With r2SCAN, we obtain for orthorhombic SnCu₂Te₃ in Imm2 (under biaxial strain of +3% in the (010) plane, other dimensions fixed) a density of states within about 0.2 eV of the Fermi level of 0.133 states/eV per atom, an energy relative to the unstrained cell of 18.07 meV/atom and a mean in-plane stress, positive in tension of 3.120 GPa.
Calculations on W5NbAl2 in P-4m2 with r2SCAN yield an energy of formation of -0.1 eV/atom.
With r2SCAN+SOC, we obtain for ZrTa2TiSi2 in Cm a calculated band gap of 0.0 eV.
With LDA, we obtain for tetragonal ZnHgCd₂S₄ in P4̄m2 a volume of 23 Å³/atom.
Calculations on monoclinic nickel thiogallate (NiGa₂S₄) in C2/m (uniaxial strain ∥ [010]: -4.5%, transverse dimensions constant) with HSE06 yield a calculated band gap of 1.8 eV. As measured, unstrained NiGa2S4 (trigonal layered, P-3m1) has an optical gap of 1.5 eV (single crystal, reflectance with Kramers-Kronig analysis).
Calculations on orthorhombic IrTa in Cmcm with BEEF-vdW yield a volume of 17 Å³/atom. Experimentally, IrTa (Pmma) has a volume of 15.47 Å³/atom (diffraction).
With rSCAN, we obtain for In4Ga2P3As3 in P3m1 (at 4 GPa) a calculated band gap of 0.6 eV.
With BLYP, we obtain for hexagonal molybdenum monophosphide (biaxially strained by +2% in the (112̄0) plane) a density of states within about 0.2 eV of the Fermi level of 0.468 states/eV per atom, a mean Fermi velocity of 5.304 10⁵ m/s, a Drude plasma energy (mean over directions) of 4.953 eV, a resistivity times mean free path, ρλ (mean over directions) of 11.95 10⁻¹⁶ Ω m², an energy relative to the unstrained cell of 14.86 meV/atom and a mean in-plane stress, positive in tension of 7.606 GPa.
With r2SCAN, we obtain for orthorhombic Zn₇CdSe₂Te₆ in Pmm2 (biaxially strained by +0.8% in the (010) plane) a calculated smallest direct gap of 1.399 eV.
With PBEsol, we obtain for L12 Ir₃Hf a density of states within about 0.4 eV of the Fermi level of 0.703 states/eV per atom, a shear modulus (Hill average) of 168.3 GPa, a Young's modulus (Hill average) of 427.7 GPa, an elastic constant C11 of 451.8 GPa, an elastic constant C12 of 240.5 GPa and an elastic constant C44 of 229.9 GPa.
Calculations on rhombohedral NiPtLaSi in R3m (lattice parameters set to LaPtNiAl values) with PBEsol yield a resistivity from phonons at 300 K (in the basal plane) of 14.40 μΩ cm, a resistivity from phonons at 300 K (along c) of 46.36 μΩ cm, an electron-phonon coupling constant λ of 0.415 and an electrons' mean free path at 300 K of 6.823 nm.
Calculations on orthorhombic Cd₅Zn₂Te₇ in Imm2 with r2SCAN yield a volume of 33 Å³/atom.
With rigid-ion Morse (force field), we obtain for B1 strontium monoxide (uniaxially strained by +1% along [110]) a volume of 17 Å³/atom. Experimentally, unstrained SrO (Fm-3m) has a volume of 17.01 Å³/atom (diffraction).
With PBEsol, we obtain for trigonal Zr₂HfO₆ in P3̄1m a volume of 12 Å³/atom.
With HSE06, we obtain for cubic Pd₄YMg in F4̄3m a volume of 18 Å³/atom.
With HLE17, we obtain for tetragonal Zn₂AgAu₃ in P4/mmm (lattice parameters set to Au₃AgCu₂ values) a density of states within about 0.2 eV of the Fermi level of 0.257 states/eV per atom.
Calculations on tetragonal SnSi₃ in P4̄m2 (under 1 GPa) with r2SCAN yield a volume of 23 Å³/atom.
With r2SCAN, we obtain for cubic Ga₄InMgS₈ in F4̄3m (uniaxial strain ∥ [111]: -3%, transverse dimensions constant) (remark: without LO-TO splitting) a top optical phonon of 399 cm-1.
Calculations on monoclinic SrAsH in P2₁/m (biaxially strained by -1.6% in the (010) plane) with HSE06 yield a lattice constant a of 4.305 Å, a lattice constant b of 4.838 Å, a lattice constant c of 6.370 Å, a density of 4.130 g/cm³, a mean distance to the nearest neighbour of 1.938 Å and a shortest distance from Sr to its first shell of neighbours of 2.725 Å.
Calculations on monoclinic Cr₁₀WRe in C2/m with optB88-vdW (remark: doubtful: the run may have ended in a false, metastable or unconverged electronic or spin state) yield a density of states within about 0.4 eV of the Fermi level of 1.041 states/eV per atom and a largest spin moment on one atom of 0.000 μB.
With PBEsol, we obtain for AuRh in P-6m2 (on the lattice of IrRh) a resistivity times mean free path, ρλ (mean over directions) of 5.194 10⁻¹⁶ Ω m², a resistivity times mean free path, ρλ (in the basal plane) of 6.061 10⁻¹⁶ Ω m² and a resistivity times mean free path, ρλ (along c) of 4.039 10⁻¹⁶ Ω m².
With PET-OMat-S+D3(BJ) (machine-learned potential), we obtain for monoclinic AgBS₂ in C2/c (biaxially strained by -3% in the (001) plane) (remark: without LO-TO splitting) a top optical phonon of 813 cm-1.
Calculations on orthorhombic CuNb₄ in Fmmm with HSE06 yield a volume of 17 Å³/atom.
With HISS, we obtain for tetragonal Ru₂CO in I4₁/amd (remark: doubtful: it relaxed to a cell whose proportions differ from the given one's by over 8%) a lowest optical phonon at the zone centre (negative if imaginary) of -733.2 cm⁻¹.
With r2SCAN, we obtain for orthorhombic Pb₄SnSi₃ in Amm2 a density of 6.739 g/cm³, a mean distance to the nearest neighbour of 2.600 Å, a lattice constant a of 4.571 Å, a lattice constant b of 8.096 Å, a lattice constant c of 13.74 Å and a mean distance from Sn to its 4 nearest neighbours of 2.930 Å.
Calculations on triclinic WFeMo₈ in P1̄ with PET-OMat-S (machine-learned potential) (remark: not the ground state) yield a shear modulus (Hill average) of 102.1 GPa, a Young's modulus (Hill average) of 266.7 GPa, a Poisson's ratio (Hill average) of 0.306, a longitudinal speed of sound in a polycrystal of 5.808 km/s, a transverse speed of sound in a polycrystal of 3.072 km/s and an elastic Debye temperature of 410.4 K.
Calculations on monoclinic BiSn₂Ga₂Zn₂Sb₅ in C2 with r2SCAN yield a density of 5.870 g/cm³, a mean distance to the nearest neighbour of 2.691 Å, a lattice constant a of 6.317 Å, a lattice constant b of 18.79 Å, a lattice constant c of 6.318 Å and a β of the conventional cell of 90.36 °.
Calculations on trigonal sodium hexafluorostannate(IV) (Na₂SnF₆) in P3̄1m with r2SCAN yield a static permittivity of 5.
Calculations on WC-type zirconium monotelluride (biaxially strained by +2.4% in the (101̄0) plane) with PET-OMat-S (machine-learned potential) yield an energy relative to the unstrained cell of 17.05 meV/atom and a mean in-plane stress, positive in tension of 4.619 GPa.
Calculations on cubic ScBa₂SbO₆ in Fm3̄m with AM05 yield a mean electronic relative permittivity of 4.542, a long-wavelength refractive index (mean over directions) of 2.131 and a birefringence (extraordinary less ordinary index) of 0.000.
With TM, we obtain for trigonal GaAl₂Co₃ in P3̄m1 a volume of 11 Å³/atom.
With r2SCAN, we obtain for hexagonal ZnZr₅ in P6̄2m (shear strain of +0.75% between the [11̄00] and [112̄0] directions) a mean distance to the nearest neighbour of 3.047 Å, a shortest distance from Zr to its first shell of neighbours of 2.975 Å and a longest distance from Zr to its first shell of neighbours of 3.240 Å.